Task: estimate the PET-OMAD-S (machine-learned potential) result for Ge4SSe3 in P4/mmm.
Answer: bulk elastic modulus 64 GPa

Q: What does PBEsol give for BGaP2 in Ima2, no. 46?
A: The bulk elastic modulus is 113 GPa.

Task: estimate the PBE+D4 result for AlIn2PSb2 in P3m1, no. 156.
Answer: bulk elastic modulus 52 GPa

Task: estimate the r2SCAN+rVV10 result for NV in Fm-3m, no. 225.
Answer: bulk elastic modulus 345 GPa
Experiment gives NV (Fm-3m) a bulk modulus of 267.7 GPa (film, from elastic constants measured by line-focus acoustic microscopy).

Task: estimate the GFN1-xTB (tight binding) result for AlGaIn6N8 in Pm, no. 6.
Answer: bulk elastic modulus 81 GPa

Task: estimate the PET-OMat-S (machine-learned potential) result for Cd3S2Se3TeZn3 in P31m, no. 157.
Answer: bulk elastic modulus 50 GPa

Q: What does PBE+D3(BJ) give for 3R-MoSSe in R3m, no. 160?
A: The bulk elastic modulus is 60 GPa.

Task: estimate the PBE result for alpha-Zr in P63/mmc.
Answer: bulk elastic modulus 94 GPa
In experiments on it, the bulk modulus is 92 GPa (hcp (alpha), 300 K, XRD P-V-T data).

Task: estimate the PET-MAD-S 1.6 (machine-learned potential) result for HgMg5S3Te3 in P3m1, no. 156.
Answer: bulk elastic modulus 44 GPa

Q: What does PET-MAD-S 1.6 (machine-learned potential) give for AsPPd2Sr in I4mm, no. 107?
A: The bulk elastic modulus is 84 GPa.

Task: estimate the PBE result for GeHfMg2O6 in R3, no. 146.
Answer: bulk elastic modulus 147 GPa

Q: What does PBEsol give for SrVAs2 in I4/mmm?
A: The bulk elastic modulus is 75 GPa.